Computed values

Q: What does Boltzmann equation in r2SCAN give for As4Hg (#19) (temperature: 300)?
A: The mean κ_lat at T = 300 K obtained by solving the phonon Boltzmann equation with r2SCAN force constants is 0.65 W/(m K), the κ_lat along the lowest-conductivity axis (T = 300 K, BTE, r²SCAN) is 0.57 W/(m K), the ratio of κL in the most conductive direction to that in the least conductive at 300 K (Boltzmann transport, r²SCAN) is 1.31, the r2SCAN BTE mode-averaged phonon linewidth normalized by frequency at 300 K is 1.88 % and the ratio of coherence conductivity κc to total lattice thermal conductivity κL at 300 K (BTE with the r2SCAN functional) is 9.58 %.

Task: estimate the Boltzmann equation in r2SCAN result for BaCu2O4 (Cmmm) (temperature: 300).
Answer: mean κ_lat at T = 300 K obtained by solving the phonon Boltzmann equation with r2SCAN force constants 12.41 W/(m K), κ_lat along the lowest-conductivity axis (T = 300 K, BTE, r²SCAN) 4.26 W/(m K), ratio of κL in the most conductive direction to that in the least conductive at 300 K (Boltzmann transport, r²SCAN) 6.30, r2SCAN BTE mode-averaged phonon linewidth normalized by frequency at 300 K 1.44 % and ratio of coherence conductivity κc to total lattice thermal conductivity κL at 300 K (BTE with the r2SCAN functional) 2.18 %

Task: estimate the Boltzmann equation in r2SCAN+rVV10 result for Sn3Te2Se (Pnma) (temperature: 300).
Answer: mean κ_lat at T = 300 K obtained by solving the phonon Boltzmann equation with r2SCAN force constants 0.98 W/(m K), κ_lat along the lowest-conductivity axis (T = 300 K, BTE, r²SCAN) 0.56 W/(m K), ratio of κL in the most conductive direction to that in the least conductive at 300 K (Boltzmann transport, r²SCAN) 2.91, r2SCAN BTE mode-averaged phonon linewidth normalized by frequency at 300 K 2.17 % and ratio of coherence conductivity κc to total lattice thermal conductivity κL at 300 K (BTE with the r2SCAN functional) 12.91 %

Task: estimate the Boltzmann equation in r2SCAN result for Cd4SSe3 (#31) (temperature: 300).
Answer: mean κ_lat at T = 300 K obtained by solving the phonon Boltzmann equation with r2SCAN force constants 6.11 W/(m K), κ_lat along the lowest-conductivity axis (T = 300 K, BTE, r²SCAN) 5.74 W/(m K), ratio of κL in the most conductive direction to that in the least conductive at 300 K (Boltzmann transport, r²SCAN) 1.14, mode-averaged phonon linewidth normalized by frequency at 300 K with the r2SCAN meta-GGA 2.7 % and ratio of coherence conductivity κc to total lattice thermal conductivity κL at 300 K (BTE with the r2SCAN functional) 2.29 %

Measurements on AlN (P63mc) find a thermal conductivity of 285 W/(m K) (295 K).
Task: estimate the Boltzmann equation in r2SCAN+rVV10 result for aluminium nitride (#216) (temperature: 300, grain: 20).
Answer: mean κ_lat at T = 300 K obtained by solving the phonon Boltzmann equation with r2SCAN force constants 321.34 W/(m K), κ_lat along the lowest-conductivity axis (T = 300 K, BTE, r²SCAN) 321.34 W/(m K), ratio of κL in the most conductive direction to that in the least conductive at 300 K (Boltzmann transport, r²SCAN) 1.00, r2SCAN BTE mode-averaged phonon linewidth normalized by frequency at 300 K 0.20 %, ratio of coherence conductivity κc to total lattice thermal conductivity κL at 300 K (BTE with the r2SCAN functional) 1.00 % and r²SCAN+rVV10 κl,avg at T = 300 K and grain size d = 20 nm 41.7 W/(m K)

When ScBO3 (R-3c) is measured, the thermal conductivity is 23 W/(m K) (along c, 300 K, absolute steady-state longitudinal heat flow).
Q: What does Boltzmann equation in r2SCAN give for calcite-type scandium orthoborate (#167) (temperature: 300)?
A: The mean κ_lat at T = 300 K obtained by solving the phonon Boltzmann equation with r2SCAN force constants is 17.93 W/(m K), the κ_lat along the lowest-conductivity axis (T = 300 K, BTE, r²SCAN) is 17.15 W/(m K), the ratio of κL in the most conductive direction to that in the least conductive at 300 K (Boltzmann transport, r²SCAN) is 1.07, the r2SCAN BTE mode-averaged phonon linewidth normalized by frequency at 300 K is 1.09 % and the ratio of coherence conductivity κc to total lattice thermal conductivity κL at 300 K (BTE with the r2SCAN functional) is 2.30 %.

Q: What does Boltzmann equation in r2SCAN give for PKU-5 (Al4B6O15) (temperature: 300)?
A: The mean κ_lat at T = 300 K obtained by solving the phonon Boltzmann equation with r2SCAN force constants is 15.52 W/(m K), the κ_lat along the lowest-conductivity axis (T = 300 K, BTE, r²SCAN) is 11.05 W/(m K), the ratio of κL in the most conductive direction to that in the least conductive at 300 K (Boltzmann transport, r²SCAN) is 2.21, the r2SCAN BTE mode-averaged phonon linewidth normalized by frequency at 300 K is 0.80 % and the ratio of coherence conductivity κc to total lattice thermal conductivity κL at 300 K (BTE with the r2SCAN functional) is 2.83 %.

Q: What does Boltzmann equation in r2SCAN+rVV10 give for gold monosulfide (#14) (temperature: 300)?
A: The mean κ_lat at T = 300 K obtained by solving the phonon Boltzmann equation with r2SCAN force constants is 11.01 W/(m K), the κ_lat along the lowest-conductivity axis (T = 300 K, BTE, r²SCAN) is 8.83 W/(m K), the ratio of κL in the most conductive direction to that in the least conductive at 300 K (Boltzmann transport, r²SCAN) is 1.43, the r2SCAN BTE mode-averaged phonon linewidth normalized by frequency at 300 K is 0.57 % and the ratio of coherence conductivity κc to total lattice thermal conductivity κL at 300 K (BTE with the r2SCAN functional) is 0.46 %.

Q: What does Boltzmann equation in r2SCAN+rVV10 give for CdCuGaHg2Te5 (#20) (temperature: 300)?
A: The mean κ_lat at T = 300 K obtained by solving the phonon Boltzmann equation with r2SCAN force constants is 0.75 W/(m K), the κ_lat along the lowest-conductivity axis (T = 300 K, BTE, r²SCAN) is 0.51 W/(m K), the ratio of κL in the most conductive direction to that in the least conductive at 300 K (Boltzmann transport, r²SCAN) is 1.80, the mode-averaged phonon linewidth normalized by frequency at 300 K in r2SCAN with van der Waals corrections is 4.1 % and the ratio of coherence conductivity κc to total lattice thermal conductivity κL at 300 K (BTE with the r2SCAN functional) is 15.76 %.

Q: What does Boltzmann equation in r2SCAN+rVV10 give for CuAu-ordered copper aluminium diselenide (temperature: 300, grain: 20)?
A: The mean κ_lat at T = 300 K obtained by solving the phonon Boltzmann equation with r2SCAN force constants is 8.39 W/(m K), the κ_lat along the lowest-conductivity axis (T = 300 K, BTE, r²SCAN) is 6.89 W/(m K), the ratio of κL in the most conductive direction to that in the least conductive at 300 K (Boltzmann transport, r²SCAN) is 1.33, the r2SCAN BTE mode-averaged phonon linewidth normalized by frequency at 300 K is 1.60 %, the ratio of coherence conductivity κc to total lattice thermal conductivity κL at 300 K (BTE with the r2SCAN functional) is 1.00 % and the r²SCAN+rVV10 κl,avg at T = 300 K and grain size d = 20 nm is 2.5 W/(m K).

Task: estimate the Boltzmann equation in r2SCAN result for B2OS2 (#36) (temperature: 300, grain: 20).
Answer: mean κ_lat at T = 300 K obtained by solving the phonon Boltzmann equation with r2SCAN force constants 34.65 W/(m K), κ_lat along the lowest-conductivity axis (T = 300 K, BTE, r²SCAN) 30.96 W/(m K), ratio of κL in the most conductive direction to that in the least conductive at 300 K (Boltzmann transport, r²SCAN) 1.21, r2SCAN BTE mode-averaged phonon linewidth normalized by frequency at 300 K 0.61 %, ratio of coherence conductivity κc to total lattice thermal conductivity κL at 300 K (BTE with the r2SCAN functional) 0.87 % and direction-averaged κL (r2SCAN, 300 K, 20 nm grains) 9.3 W/(m K)

Q: What does Boltzmann equation in r2SCAN+rVV10 give for As4Ba2BrPr3 (#166) (temperature: 300) (remark: without scattering by electrons)?
A: The mean κ_lat at T = 300 K obtained by solving the phonon Boltzmann equation with r2SCAN force constants is 3.76 W/(m K), the lattice thermal conductivity along the least conductive direction at 300 K (dispersion-corrected r2SCAN) is 2.27 W/(m K) and the r2SCAN+rVV10 anisotropy ratio (max/min) of the lattice thermal conductivity at 300 K is 2.

Q: What does Boltzmann equation in r2SCAN give for zincospiroffite (O8Te3Zn2) (temperature: 300)?
A: The mean κ_lat at T = 300 K obtained by solving the phonon Boltzmann equation with r2SCAN force constants is 1.87 W/(m K), the κ_lat along the lowest-conductivity axis (T = 300 K, BTE, r²SCAN) is 1.57 W/(m K), the ratio of κL in the most conductive direction to that in the least conductive at 300 K (Boltzmann transport, r²SCAN) is 1.53, the r2SCAN BTE mode-averaged phonon linewidth normalized by frequency at 300 K is 3.54 % and the ratio of coherence conductivity κc to total lattice thermal conductivity κL at 300 K (BTE with the r2SCAN functional) is 23.02 %.

Experiment gives ZnS (F-43m) a thermal conductivity of 27 W/(m K) (m-ZnS grade).
Q: What does Boltzmann equation in r2SCAN give for zinc blende ZnS (#216) (temperature: 300, grain: 20)?
A: The mean κ_lat at T = 300 K obtained by solving the phonon Boltzmann equation with r2SCAN force constants is 36.13 W/(m K), the κ_lat along the lowest-conductivity axis (T = 300 K, BTE, r²SCAN) is 36.13 W/(m K), the ratio of κL in the most conductive direction to that in the least conductive at 300 K (Boltzmann transport, r²SCAN) is 1.00, the r2SCAN BTE mode-averaged phonon linewidth normalized by frequency at 300 K is 1.80 %, the ratio of coherence conductivity κc to total lattice thermal conductivity κL at 300 K (BTE with the r2SCAN functional) is 1.00 % and the phonon thermal conductivity for 20 nm grains at 300 K calculated with r2SCAN is 4.80 W/(m K).

Task: estimate the Boltzmann equation in r2SCAN+rVV10 result for BiISr2 (#166) (temperature: 300).
Answer: mean κ_lat at T = 300 K obtained by solving the phonon Boltzmann equation with r2SCAN force constants 1.05 W/(m K), κ_lat along the lowest-conductivity axis (T = 300 K, BTE, r²SCAN) 0.87 W/(m K), ratio of κL in the most conductive direction to that in the least conductive at 300 K (Boltzmann transport, r²SCAN) 1.32, r2SCAN BTE mode-averaged phonon linewidth normalized by frequency at 300 K 3.49 % and ratio of coherence conductivity κc to total lattice thermal conductivity κL at 300 K (BTE with the r2SCAN functional) 5.79 %

Task: estimate the Boltzmann equation in r2SCAN result for half-Heusler NiPbTi (temperature: 300).
Answer: mean κ_lat at T = 300 K obtained by solving the phonon Boltzmann equation with r2SCAN force constants 18.76 W/(m K), κ_lat along the lowest-conductivity axis (T = 300 K, BTE, r²SCAN) 18.76 W/(m K), ratio of κL in the most conductive direction to that in the least conductive at 300 K (Boltzmann transport, r²SCAN) 1.00, r2SCAN BTE mode-averaged phonon linewidth normalized by frequency at 300 K 0.30 % and ratio of coherence conductivity κc to total lattice thermal conductivity κL at 300 K (BTE with the r2SCAN functional) 0.00 %